Computed values

Sr2Si5N8 in Pmn21 (on the r2SCAN structure) was studied in DD-RSH-CAM with spin-orbit coupling, where its calculated band-gap energy equals 5.31 eV. Measurements on it find an optical gap of 4.4 eV (approximate, reflection spectrum).
B1 RbI (on the r2SCAN+rVV10 structure) was studied in CAM-B3LYP, where its calculated band-gap energy equals 7.60 eV. In experiments on it, the band gap is 5.8 eV.
trigonal Cs3Sb2Br9 in P-3m1, trigonal (on the r2SCAN+rVV10 structure) was studied in r2SCANh, where its calculated band-gap energy equals 2.47 eV. In the lab, it shows an optical gap of 2.31 eV (layered vacancy-ordered perovskite, powder, UV-vis reflectance).
GaNb4S8 in F-43m was studied in rVV10, where its calculated band-gap energy equals 0.00 eV. Measurements on it find a band gap of 0.13 eV (cubic lacunar spinel, single crystal, 300 K, infrared reflectivity).
cubic VTl3S4 in I-43m, cubic (on the r2SCAN+rVV10 structure) was studied in G₀W₀@r2SCAN, where its calculated band-gap energy equals 2.90 eV. Measurements on it find an optical gap of 1.8 eV (optical transmittance edge).
Within r2SCAN+D3, Na2SO4-V is found to have a calculated band-gap energy of 6.05 eV.
monticellite (CaMgSiO4) in Pnma was studied in B3LYP, where its calculated band-gap energy equals 6.78 eV.
Within vdW-DF-cx, RbBiGeS4 in P21/c is found to have a calculated band-gap energy of 1.75 eV. Experiment gives RbBiGeS4 (monoclinic) a band gap of 2.23 eV.
spinel Co2ZnO4 was studied in r2SCANh, where its calculated band-gap energy equals 3.20 eV. As measured, Co2ZnO4 (Fd-3m) has a band gap of 1.3 eV (film, x-ray photoemission and absorption with optical spectroscopy).
SnNiZr half-Heusler (on the r2SCAN structure) was studied in HISS, where its calculated band-gap energy equals 0.50 eV. Experiment gives SnNiZr (F-43m) a band gap of 0.66 eV (half-Heusler, single crystal, ARPES).
cubic LuN in Fm-3m, cubic (on the r2SCAN structure) was studied in TASK, where its calculated band-gap energy equals 0.77 eV. Measurements on it find a band gap of 1.6 eV (rock-salt).
Within LC-ωPBE, rutile MnF2 in P4_2/mnm, tetragonal (on the r2SCAN+U structure) is found to have a calculated band-gap energy of 10.35 eV. Experiment gives it a band gap of 9.0 eV (rutile).
Within HSE06+D3, monoclinic TiS3 in P2_1/m, monoclinic is found to have a calculated band-gap energy of 1.06 eV. In the lab, it shows an optical gap of 1.0 eV (rounded literature value).
Within an optimally tuned hybrid with spin-orbit coupling, trigonal Cu2BaGeS4 in P3_121, trigonal (on the r2SCAN structure) is found to have a calculated band-gap energy of 2.67 eV. In experiments on it, the band gap is 2.47 eV (powder).
Within PBE+D3, AuSe in C2/m is found to have a calculated band-gap energy of 0.00 eV. In the lab, it shows a band gap of 0.6 eV (α, bulk).
orthorhombic GaGd4SbS9 in Aea2, orthorhombic was studied in BLYP, where its calculated band-gap energy equals 1.23 eV. As measured, GaGd4SbS9 (Aea2) has a band gap of 2.41 eV (orthorhombic).
Within vdW-DF-cx, rutile GeO2 in P4_2/mnm, tetragonal is found to have a calculated band-gap energy of 1.62 eV. In experiments on it, the band gap is 4.6 eV (rutile, single crystal, spectroscopic ellipsometry).
Within HISS, rhombohedral CsIO3 in R3m, rhombohedral (on the r2SCAN structure) is found to have a calculated band-gap energy of 4.86 eV. Measurements on it find a band gap of 4.2 eV (powder).
Within G₀W₀@r2SCAN, plus r2SCAN's shift by spin-orbit coupling, Cs3As in P63cm (on the r2SCAN+rVV10 structure) is found to have a calculated band-gap energy of 0.80 eV.
CsErZnTe3 in Cmcm (on the r2SCAN+rVV10 structure) was studied in HISS (remark: 4f levels left out), where its calculated band-gap energy equals 2.34 eV. As measured, CsErZnTe3 (Cmcm) has a band gap of 2.12 eV (approximate value).
Within r2SCANh, green phase CuSm2BaO5 (remark: 4f levels left out) is found to have a calculated band-gap energy of 2.95 eV.
tetragonal spinel NbZnLiO4 was studied in HSEsol, where its calculated band-gap energy equals 4.62 eV.
pyrochlore Ti2Y2O7 in Fd-3m, cubic was studied in vdW-DF2, where its calculated band-gap energy equals 2.69 eV.
monoclinic Eu2O6S in C2/c, monoclinic was studied in RPBE, where its calculated band-gap energy equals 0.00 eV.
Within RPBE, cubic Ru4CeP12 in Im-3, cubic is found to have a calculated band-gap energy of 0.16 eV. As measured, Ru4CeP12 (Im-3) has a band gap of 0.08 eV (filled skutterudite, NMR).
Within PBE0, spinel-type K2CdC4N4 is found to have a calculated band-gap energy of 8.49 eV.
monoclinic Cr2K3P3S12 in P2_1/c, monoclinic was studied in LDA (remark: it relaxed far from the starting structure), where its calculated band-gap energy equals 1.30 eV.
Within r2SCAN with spin-orbit coupling, tetragonal PdSe in P4_2/mbc, tetragonal (on the r2SCAN structure) is found to have a calculated band-gap energy of 0.32 eV. Experiment gives PdSe (P42/m) a band gap of 0.2 eV (thermal gap).
HoVO4 in I41/amd was studied in BLYP (remark: 4f levels left out), where its calculated band-gap energy equals 2.84 eV. In experiments on it, the band gap is 3.79 eV (optical absorption).
Within HSE06, α-BeH2 in Ibam is found to have a calculated band-gap energy of 6.67 eV.
Within B3LYP, russellite WBi2O6 is found to have a calculated band-gap energy of 4.16 eV.
Within LAK, LaOBr in P4/nmm (on the r2SCAN structure) is found to have a calculated band-gap energy of 4.53 eV. Measurements on it find an optical gap of 5.35 eV (powder, diffuse reflectance edge).